How well do first-principles methods describe LaCuSn (P63/mmc)?

### Lattice constant c
| source | value | notes |
|---|---|---|
| PBEsol | 8.098 Å | calculated |
| experiment | 8.173 Å | powder and single-crystal XRD |

### Lattice constant a
| source | value | notes |
|---|---|---|
| PBEsol | 4.533 Å | calculated |
| experiment | 4.583 Å | powder and single-crystal XRD |